B2 TiRu (space group Pm-3m), -0.5% uniaxial strain along [111] by WC → calculated E_gap 0.00 eV; vs experiment: unstrained TiRu (B2, Pm-3m): band gap = 0 eV (a metal, no gap)
INaO2 (space group No. 15) by GGA-PBEsol → reflectivity at 589 nm 21.58 %, index of refraction at 589 nm 2.634, extinction coefficient at 589 nm 0.481, index of refraction at 193 nm 1.582, extinction coefficient at 193 nm 0.942
HgGa4As4S (space group R3m), +2.4% biaxial strain in the (10-10) plane by GGA-PBEsol → average volume per atom 23.9 Å³/atom
CuRbSe (space group No. 194) by GGA-PBEsol → E_f -0.64 eV atom⁻¹
Al3GaGe4Se4 (space group No. 166) by r2SCAN+D3(BJ) → E_f -0.54 eV atom⁻¹
Ga5As2P3 (space group I-4m2) by GGA-PBEsol → hole conductivity effective mass (directional harmonic mean) 0.171 mₑ
CdO2S12Sn4Sr4Zn (space group No. 81), on the lattice of Sr4ZnCdGe4O2S12 by GGA-PBEsol → Hill-averaged shear modulus GH 19.33 GPa, polycrystalline Young's modulus (Hill) 52.40 GPa, C11 86.16 GPa, C12 52.81 GPa, C13 40.82 GPa
CdMgS3Zn (space group No. 186) by BLYP → electron band mass 0.17 mₑ
GaHf2Ni4Zn (space group No. 164), +1.6% uniaxial strain along [1-100], other dimensions held by r²SCAN → mean nearest-neighbour distance 2.497 Å, distance from gallium to the closest atom in its first coordination shell 2.442 Å, longest Ga bond length in the first coordination shell 2.460 Å
SeW2 (space group No. 12) by MACE-MPA-0 (machine-learned potential) → E_f 0.14 eV atom⁻¹
B2Cd2O7Si (space group No. 113) by SevenNet-0 (machine-learned potential) → average volume per atom 10.3 Å³/atom
ErRbS2 (space group No. 166) by r²SCAN → average volume per atom 26.9 Å³/atom; vs experiment: volume = 26.67 Å³/atom (293 K, diffraction)
S2SeSn7Te4 (space group No. 160) by r²SCAN (remark: doubtful: the gap is so narrow that the bands may be inverted) → electron band mass 0.17 mₑ
LaOSe2Te (space group No. 129), +1.5% biaxial strain in the (001) plane by GGA-PBEsol → calculated E_gap 0.00 eV
Mo3SSe7W (space group No. 6) by r2SCAN+D3(BJ) → calculated E_gap 0.98 eV
NaO5PZr (space group No. 15), +1.2% biaxial strain in the (001) plane by r²SCAN → electron band mass 1.50 mₑ